* hexagonal C2InNb (space group P63mc): GGA-PBE directionally averaged hole effective mass (harmonic mean) 0.632 m0
* orthorhombic AgMo (space group Cmmm): PET-MAD-S 1.6 (machine-learned potential) lowest optical phonon frequency at Γ (imaginary shown as negative) 57.25 cm⁻¹
* tetragonal ordered Zn0.5Cd0.25Hg0.25S (space group P-42m): GGA-PBE cell volume per atom 23.1 Å^3/atom
* rhombohedral ordered Ge0.5Si0.5C (space group R3m): HSE06@PBE calculated smallest direct gap 3.680 eV
* rhombohedral Cd5Sn (space group R32), +2% biaxial strain in the (0001) plane: GGA-PBE calculated band gap Eg 0.00 eV
* rhombohedral BiLi2NbO6 (space group R-3), on the lattice of Li2TaNbO6: r²SCAN calculated band gap Eg 2.16 eV
* HfSeS (space group P-3m1), +3% biaxial strain in the (0001) plane: PBE+D3(BJ) lowest optical phonon frequency at Γ (imaginary shown as negative) 16.40 cm⁻¹
* HfMnZn (space group Ama2), on the lattice of TaMnZn: GGA-PBE calculated band gap Eg 0.00 eV
* orthorhombic ordered W0.75Mo0.25S1.5Se0.5 (space group Imm2): PET-MAD-S 1.6+D3(BJ) (machine-learned potential) (remark: without LO-TO splitting) maximum zone-center phonon frequency (no LO-TO splitting) 429 cm⁻¹
* TaNbSeSTe2 (space group P3m1): DFT-LDA calculated band gap Eg 0.00 eV
* tetragonal Bi2HfSb4Sr (space group P4/mmm), at 2 GPa: GGA-PBEsol (remark: doubtful: the k-mesh, or the interpolation on it, may be too coarse) electronic DOS g(EF) 0.739 states/eV per atom
* MnGa (space group P4/mmm), on the lattice of TiGa: GGA-PBEsol magnetization M 1.38 μB/atom
* BrCu-IV (space group P4/nmm), +1.5% biaxial strain in the (001) plane: PBE+D3(BJ) (remark: doubtful: the cell may not be fully relaxed; without LO-TO splitting) maximum zone-center phonon frequency (no LO-TO splitting) 167 cm⁻¹; vs experiment: unstrained BrCu (F-43m): highest zone-centre phonon 138 cm⁻¹ (single crystal, 80 K, Raman)
* cubic LiMn2Te4 (space group Fd-3m): SevenNet-0 (machine-learned potential) lowest optical phonon frequency at Γ (imaginary shown as negative) 13.14 cm⁻¹
* rhombohedral C7GeSi6 (space group R3m): PET-OMAD-S (machine-learned potential) cell volume per atom 10.6 Å^3/atom
* rhombohedral HfNiO3 (space group R-3), spins ferromagnetic: PBE+U magnetization M 0.40 μB/atom
* monoclinic LuO7ScSi2 (space group C2), C2 order with 100% unlike pairs: HSE calculated band gap Eg 6.69 eV
* GaSe, 2D form, on the lattice of GaS: GGA-PBEsol (remark: doubtful) calculated band gap Eg 2.11 eV
* orthorhombic ordered AlP0.75As0.25 (space group Amm2), +1.2% uniaxial strain along [010]: r²SCAN directionally averaged hole effective mass (harmonic mean) 0.360 m0, strain-induced change in total energy 1.223 meV atom⁻¹, uniaxial stress (tension positive) 1.540 GPa
* Cd5ZnTe6 (space group P3m1), +2.25% biaxial strain in the (11-20) plane: DFT-LDA (remark: doubtful) strain-induced change in total energy 7.110 meV atom⁻¹
* orthorhombic MoSi4Ti2V (space group Pmmm): r²SCAN cell volume per atom 14.0 Å^3/atom
* rhombohedral ordered MgSn0.5Ge0.5O3 (space group R3), +1.6% uniaxial strain along [1-100]: rigid-ion Morse (force field) cell volume per atom 10.7 Å^3/atom
* tetragonal ordered AlP0.5As0.5 (space group P-4m2): HSE06@PBE calculated smallest direct gap 2.173 eV
* trigonal GeMnO6Sr2 (space group P-3m1): GGA-PBEsol (remark: not the ground state) theoretical density 5.357 g cm⁻³, ⟨dNN⟩ 2.062 angstrom, a-axis length 5.437 angstrom, cell length c 4.829 angstrom, average distance from the Ge site to its 6 nearest neighbors 1.907 angstrom